BiSbSe3 in Cm by PET-OMat-S+D3(BJ) (machine-learned potential) -> Hill shear modulus 19.72 GPa, aggregate Young's modulus Y (VRH) 50.28 GPa
PtAg3 in Pm-3m by EAM (force field) -> Hill shear modulus 44.21 GPa, aggregate Young's modulus Y (VRH) 120.1 GPa, elastic stiffness constant C11 174.9 GPa, elastic stiffness constant C12 124.5 GPa, elastic stiffness constant C44 64.35 GPa, νH 0.358
LiYSi2O6 in P4/mmm, at 4 GPa by PBEsol -> Hill shear modulus 153.7 GPa, aggregate Young's modulus Y (VRH) 384.5 GPa, elastic stiffness constant C11 431.5 GPa, elastic stiffness constant C12 154.9 GPa, elastic stiffness constant C13 190.2 GPa
ordered In0.5Al0.5N in P-4m2, in the GaAlN2 lattice by PET-MAD-S 1.6 (machine-learned potential) -> Hill shear modulus 74.66 GPa, aggregate Young's modulus Y (VRH) 207.7 GPa, elastic stiffness constant C11 468.4 GPa, elastic stiffness constant C12 191.1 GPa, elastic stiffness constant C13 296.6 GPa, elastic stiffness constant C33 354.1 GPa
hcp Pd in P63/mmc by GFN1-xTB (tight binding) -> Hill shear modulus 9.94 GPa, aggregate Young's modulus Y (VRH) 29.17 GPa, elastic stiffness constant C11 166.1 GPa, elastic stiffness constant C12 162.9 GPa, elastic stiffness constant C13 124.3 GPa, elastic stiffness constant C33 197.0 GPa; vs observed: Pd (Fm-3m): shear modulus 44 GPa (ultrasonic pulse-echo overlap); Pd (fcc, Fm-3m): Young's modulus 124 GPa
rutile SnO2 in P42/mnm by LDA -> Hill shear modulus 72.85 GPa, aggregate Young's modulus Y (VRH) 194.0 GPa, elastic stiffness constant C11 210.7 GPa, elastic stiffness constant C12 179.5 GPa, elastic stiffness constant C13 146.6 GPa; vs observed: shear modulus 101.8 GPa (single crystal, average of measured elastic constants), Young's modulus 263 GPa (298 K), C11 261.7 GPa (cassiterite (rutile structure), 298 K), C12 177.2 GPa (single crystal), C13 156 GPa (single crystal, ultrasonic pulse superposition)
LiAgTe in P4/nmm by MACE-MPA-0 (machine-learned potential) -> Hill shear modulus 15.34 GPa, aggregate Young's modulus Y (VRH) 41.11 GPa, elastic stiffness constant C11 77.90 GPa, elastic stiffness constant C12 32.80 GPa, elastic stiffness constant C13 28.02 GPa, elastic stiffness constant C33 58.03 GPa
PbSe in P63/mmc by GFN1-xTB (tight binding) -> Hill shear modulus 39.27 GPa, aggregate Young's modulus Y (VRH) 103.3 GPa, E − E_rocksalt 44.67 meV per atom, νH 0.315, vL (polycrystal) 4.002 km s⁻¹, transverse sound velocity vt of the polycrystalline aggregate 2.081 km s⁻¹; vs observed: PbSe (Fm-3m): shear modulus 25.3 GPa (300 K, ultrasonic pulse-echo), Poisson's ratio 0.28, longitudinal speed of sound 3200 m/s (300 K, ultrasonic pulse-echo), transverse speed of sound 1750 m/s (300 K, ultrasonic pulse-echo); PbSe (rock salt, Fm-3m): Young's modulus 65.2 GPa (ultrasonic sound velocity)
ordered HgS0.8Se0.2 in Cm by PET-OMat-S (machine-learned potential) -> Hill shear modulus 16.44 GPa, aggregate Young's modulus Y (VRH) 44.20 GPa, νH 0.344, vL (polycrystal) 3.091 km s⁻¹, transverse sound velocity vt of the polycrystalline aggregate 1.506 km s⁻¹, Debye temperature from elastic wave velocities 166.4 K
Li2CrSe2 in P-4m2 by MACE-MPA-0 (machine-learned potential) -> Hill shear modulus 14.12 GPa, aggregate Young's modulus Y (VRH) 36.19 GPa, elastic stiffness constant C11 52.18 GPa, elastic stiffness constant C12 15.51 GPa, elastic stiffness constant C13 18.26 GPa, elastic stiffness constant C33 40.79 GPa
WSSe in P-3m1 by GFN1-xTB (tight binding) -> Hill shear modulus 38.44 GPa, aggregate Young's modulus Y (VRH) 94.75 GPa, elastic stiffness constant C11 194.0 GPa, elastic stiffness constant C12 29.73 GPa, elastic stiffness constant C13 13.51 GPa
Li3BaGaTe4 in P-43m by PBEsol -> Hill shear modulus 2.39 GPa, aggregate Young's modulus Y (VRH) 6.99 GPa, elastic stiffness constant C11 44.30 GPa, elastic stiffness constant C12 23.89 GPa, elastic stiffness constant C44 0.31 GPa
monoclinic ZrO2 in P21/c by PBEsol -> Hill shear modulus 90.96 GPa, aggregate Young's modulus Y (VRH) 233.9 GPa, νH 0.286, vL (polycrystal) 7.191 km s⁻¹, transverse sound velocity vt of the polycrystalline aggregate 3.938 km s⁻¹; vs observed: shear modulus 96 GPa (monoclinic, polycrystal, 298 K), Young's modulus 240 GPa (monoclinic, ceramic), Poisson's ratio 0.3 (monoclinic, ceramic); ZrO2 (phase not stated): longitudinal speed of sound 7020 m/s (ceramic, sample density 5.70 g/cm3), transverse speed of sound 3660 m/s (ceramic, sample density 5.70 g/cm3)
GeBiSbS4 in R3m by LDA -> Hill shear modulus 32.35 GPa, aggregate Young's modulus Y (VRH) 79.66 GPa, elastic stiffness constant C11 107.1 GPa, elastic stiffness constant C12 32.61 GPa, elastic stiffness constant C13 29.97 GPa
ordered MoSe1.5Te0.5 in P-3m1 by SevenNet-0+D3(BJ) (machine-learned potential) -> Hill shear modulus 18.42 GPa, aggregate Young's modulus Y (VRH) 50.08 GPa, maximum phonon frequency at Γ (simulation cell) 344.4 cm-1, total energy minus that of the P3m1 configuration in which 6% of pairs are unlike -0.563 meV per atom, νH 0.359
Zn4Se3Te in Pmm2 by Stillinger-Weber (force field) -> Hill shear modulus 32.10 GPa, aggregate Young's modulus Y (VRH) 83.96 GPa, νH 0.308, vL (polycrystal) 4.646 km s⁻¹, transverse sound velocity vt of the polycrystalline aggregate 2.449 km s⁻¹, Debye temperature from elastic wave velocities 281.5 K
δ-WN in P-6m2 by MACE-MPA-0 (machine-learned potential) -> Hill shear modulus 214.6 GPa, aggregate Young's modulus Y (VRH) 563.4 GPa, elastic stiffness constant C11 801.6 GPa, elastic stiffness constant C12 428.8 GPa, elastic stiffness constant C13 266.1 GPa, elastic stiffness constant C33 979.9 GPa; vs observed: WN (phase not stated): Young's modulus 390 GPa (single crystal)
Sr2RuSnO6 in P4/mmm by SevenNet-l3i5 (machine-learned potential) -> Hill shear modulus 70.47 GPa, aggregate Young's modulus Y (VRH) 183.2 GPa, elastic stiffness constant C11 256.4 GPa, elastic stiffness constant C12 128.2 GPa, elastic stiffness constant C13 92.33 GPa, elastic stiffness constant C33 240.3 GPa
Cr in Im-3m by PET-MAD-S 1.6 (machine-learned potential) -> Hill shear modulus 123.1 GPa, aggregate Young's modulus Y (VRH) 292.6 GPa, elastic stiffness constant C11 392.9 GPa, elastic stiffness constant C12 38.14 GPa, elastic stiffness constant C44 96.09 GPa, νH 0.188; vs observed: shear modulus 115.4 GPa, Young's modulus 290 GPa (bcc), C11 350 GPa (bcc, single crystal, 298 K), C12 67.8 GPa (bcc, single crystal, 298 K), C44 99 GPa (bcc, 298 K), Poisson's ratio 0.2134 (298 K, quasi-isotropic)
ScAlAs2 in I41/amd by MACE-MPA-0 (machine-learned potential) -> Hill shear modulus 34.71 GPa, aggregate Young's modulus Y (VRH) 90.86 GPa, energy per atom referenced to the P4/mmm structure 6.20 meV per atom
ordered Sn0.5Si0.5O2 in Cmmm, in the SnGeO4 lattice by PBE -> Hill shear modulus 79.23 GPa, aggregate Young's modulus Y (VRH) 196.8 GPa
zincblende CdS by optB88-vdW -> Hill shear modulus 15.33 GPa, aggregate Young's modulus Y (VRH) 42.10 GPa, elastic stiffness constant C11 66.35 GPa, elastic stiffness constant C12 49.98 GPa, elastic stiffness constant C44 23.29 GPa; vs observed: CdS (P63mc): Young's modulus 45 GPa; CdS (hexagonal, P63mc): shear modulus 15 GPa (polycrystal, 293 K)
Na6CdBr8 in Fm-3m by r2SCAN+D3(BJ) -> Hill shear modulus 12.74 GPa, aggregate Young's modulus Y (VRH) 31.78 GPa, elastic stiffness constant C11 44.61 GPa, elastic stiffness constant C12 9.08 GPa, elastic stiffness constant C44 10.18 GPa
TiMoNb2Co8 in P3m1 by SevenNet-0 (machine-learned potential) -> Hill shear modulus 48.47 GPa, aggregate Young's modulus Y (VRH) 135.1 GPa, elastic stiffness constant C11 292.6 GPa, elastic stiffness constant C12 174.3 GPa, elastic stiffness constant C13 167.1 GPa, elastic stiffness constant C33 291.4 GPa